Computed values

Mg3NiO4 [Cmmm] / DFT-PBEsol / calculated band gap 1.07 eV
C2H7N3S2 [P-1] / r²SCAN+rVV10 / atomic volume 9.6 Å³/atom
BaSr2FeO5 [Immm], spins alternating (110) planes / SCAN+rVV10 / maximum site-projected spin moment 3.307 μB
NbOBr2I [C2] / HSE06+D3(BJ) / calculated band gap 1.95 eV
As4CaLi2Zr [P4mm], under biaxial strain of +1.5% in the (110) plane / DFT-PBEsol / near-Fermi-level density of states (DOS, window half-width ≈ 0.2 eV) 0.332 states/eV per atom / strain energy 3.119 meV/atom / mean biaxial stress (tension positive) 1.865 GPa
B2CoO6Sr2 [C2/m], under biaxial strain of -1.5% in the (001) plane / DFT-HSE06 / magnetic moment per atom 0.27 μB per atom
Ge3Hf5 [P63/mcm] / DFT-PBEsol / atomic volume 18.5 Å³/atom
Al4As3N [Pm-3m] / DFT-HSE06 (remark: doubtful: it includes the strain energy of another functional's geometry) / heat of formation -0.02 eV atom⁻¹
Co3Sc2Sn2 [R3m], same cell size and shape as Ti2Co3Sn2 / BEEF-vdW / calculated band gap 0.00 eV
Mn2IrCo2PdAl2 [Pmmm] / DFT-r2SCAN / magnetic moment per atom 1.13 μB per atom
Ag2PdSe [Cmcm] / DFT-PBEsol (remark: without LO-TO splitting) / top zone-centre optical mode 255 cm⁻¹
HfWCSi [R3m] / DFT-PBEsol (remark: doubtful: the average over energy may be far from the value at the Fermi level itself, and can even change the other way) / near-Fermi-level density of states (DOS, window half-width ≈ 0.2 eV) 0.420 states/eV per atom
AlLiSe4Sn [I-4] / DFT-r2SCAN / atomic volume 26.7 Å³/atom
NbSe8Sn2Ti [P3m1], under biaxial strain of -3% in the (0001) plane / r²SCAN+D3(BJ) / relative change in the (0001) interplanar spacing 1.785 %
α-nickel molybdate [C2/m], under biaxial strain of +0.8% in the (100) plane / r²SCAN+rVV10 / maximum site-projected spin moment 1.658 μB / strain energy 1.069 meV/atom / mean biaxial stress (tension positive) 1.795 GPa; vs expt.: unstrained NiMoO4 (C2/m): ordered moment 1.62 μB (for Ni, 1.5 K, neutron powder diffraction)
Co3CuAl3 [R3m] / PET-OMat-S (machine-learned potential) / atomic volume 12.7 Å³/atom
Sr2SeI2 [P-3m1] / rev-vdW-DF2 / heat of formation -2.06 eV atom⁻¹
AuBr2CsI [I4/mmm] / DFT-PBEsol / stiffness matrix element C33 34.21 GPa / stiffness matrix element C44 0.87 GPa / Voigt-Reuss-Hill Poisson ratio ν_VRH 0.372
Ag2C2CaO6 [P-3] / DFT-HSE06 / calculated minimum vertical band gap 4.822 eV
Co3MoSi4 [R3] / PET-OMat-S (machine-learned potential) / bulk elastic modulus 184 GPa
Ir3Zn4 [R-3m] / PBEsol+SOC / near-Fermi-level density of states (DOS, window half-width ≈ 0.2 eV) 0.734 states/eV per atom
hexachlorobenzene (C6Cl6) / rVV10 / heat of formation -0.19 eV atom⁻¹; vs expt.: formation enthalpy -127.6 kJ/mol (298 K, quoted from CRC Handbook)
Cd3PbSe4 [Pm-3m], same cell size and shape as Cd3PbS4 / DFT (LDA) / Voigt-Reuss-Hill Poisson ratio ν_VRH 0.348 / longitudinal wave velocity of the polycrystalline aggregate 4.611 km s⁻¹ / transverse acoustic velocity v_T in polycrystalline form 2.228 km s⁻¹ / Θ_D (elastic) 271.3 K
aluminum tetraoxycarbide [Cmc21], under biaxial strain of +2% in the (001) plane / evGW0@PBEsol / calculated band gap 5.87 eV
digallium pentatelluride [I4/m], +2% [100] uniaxial strain / GW (G0W0@HSE06) / calculated band gap 1.91 eV; vs expt.: Ga2Te5 (I4/m): smallest direct gap 1.36 eV (film, optical absorption corrected for scattering)
C7H11NO4 [P21], pressure: 1 GPa / rVV10 / hole effective mass (harmonic mean over directions) 3.199 m_e
ordered Mo0.5W0.5N2 [P-6m2], under biaxial strain of +1% in the (11-20) plane / DFT-r2SCAN / hole effective mass (harmonic mean over directions) 0.425 m_e / strain energy 4.890 meV/atom / mean biaxial stress (tension positive) 8.447 GPa
CHf2S [P63/mmc], same cell size and shape as Hf2CSe / PET-MAD-S 1.6 (machine-learned potential) / G_VRH 110.2 GPa / Young's modulus (Voigt–Reuss–Hill average) 260.6 GPa / stiffness matrix element C11 281.9 GPa / stiffness matrix element C12 56.23 GPa / stiffness matrix element C13 64.58 GPa / stiffness matrix element C33 296.1 GPa
Ag6MnTi [P4/mmm] / PBEsol+DMFT / max. long-lived d moment (PM state) 3.847 μB / maximum equal-time d-shell moment 3.894 μB
HfRb4Se4 [I-42m] / MS-PBEl / hole effective mass (harmonic mean over directions) 2.995 m_e
Mg4IrPtAl2 [P-6m2] / LAK / atomic volume 17.7 Å³/atom
NaO6ScTi2 [R3] / DFT-PBEsol / ε_s 34.5